{"formula": "L10 AuCu", "sg": "P4/mmm", "case": "+1% uniaxial strain along [110]", "xc": "GGA-PBEsol", "remark": "without LO-TO splitting", "highest optical phonon frequency at Γ [cm^-1]": 204}
{"formula": "chalcopyrite MgSiAs2", "sg": "I-42d, #122", "case": "ε_biax = +1.6% in the (100) plane, all other strains zero", "xc": "DD-r2SCANH", "calculated bandgap [eV]": 2.03, "lab value": "unstrained MgSiAs2 (I-42d): band gap = 1.83 eV"}
{"formula": "Ga6Zr2Sc", "sg": "P6/mmm, #191", "xc": "r²SCAN", "average volume per atom [A^3/atom]": 17.8}
{"formula": "Nb3V2Cr", "sg": "P2/m", "xc": "vdW-DF2", "calculated bandgap [eV]": 0.00}
{"formula": "In4AsSb3", "sg": "Pmm2, #25", "xc": "optB88-vdW", "average volume per atom [A^3/atom]": 34.5}
{"formula": "CaAg2Ge2", "sg": "I4/mmm", "xc": "r²SCAN", "c-axis resistivity–mean free path product [10⁻¹⁶ Ω m²]": 11.98}
{"formula": "In4NP2Sb", "sg": "P3m1", "xc": "PET-OMat-S (machine-learned potential)", "C44 [GPa]": 19.60, "Poisson's ratio (Voigt–Reuss–Hill average)": 0.325, "theoretical Vickers hardness (H_v, empirical model) [GPa]": 3.210, "v_L (polycrystal) [km/s]": 3.943, "transverse elastic wave velocity in the polycrystal [km/s]": 2.006, "Debye temperature from elastic constants [K]": 226.5}
{"formula": "CaTlAlS4", "sg": "Cmcm", "xc": "GGA-PBEsol", "Debye temperature from elastic constants [K]": 217.1}
{"formula": "AgGe2SiP4", "sg": "Fmm2, #42", "xc": "GGA-PBEsol", "DOS near E_F (about ±0.2 eV) [states/eV per atom]": 0.180, "Hill-averaged shear modulus G_H [GPa]": 35.22, "isotropic Young's modulus in the Voigt–Reuss–Hill (VRH) scheme [GPa]": 91.30, "Poisson's ratio (Voigt–Reuss–Hill average)": 0.296, "v_L (polycrystal) [km/s]": 5.377, "transverse elastic wave velocity in the polycrystal [km/s]": 2.894}
{"formula": "Hg2Zn3SeTe4", "sg": "R3m", "case": "on the lattice of Cd2Zn3SeTe4", "xc": "HISS", "calculated bandgap [eV]": 0.71}
{"formula": "N3Cl", "sg": "Cmc2_1, #36", "case": "under an applied pressure of 2 GPa", "xc": "TASK", "calculated bandgap [eV]": 2.90}
{"formula": "PtRuHfMg", "sg": "F-43m, #216", "xc": "PET-MAD-S 1.6 (machine-learned potential)", "bulk modulus [GPa]": 157}